First-principles data

Formula  Space group  experiment  Functional  Calculated band gap [eV]
trigonal MgNb<sub>2</sub>O<sub>6</sub> (magnesium niobate)  P-31m  MgNb2O6 (Pbcn): optical gap = 4.2 eV (single crystal, 15 K, optical absorption edge)  HSE06  4.58
La3Sc2Al3O12  Ia-3d  -  HSE06  5.32
tetragonal BeTi(AsO<sub>4</sub>)<sub>2</sub>  I-4  -  an optimally tuned hybrid with spin-orbit coupling  7.12
rhombohedral Li<sub>4</sub>Ta<sub>7</sub>PoO<sub>22</sub>  R-3  -  G0W0 with spin-orbit coupling  2.28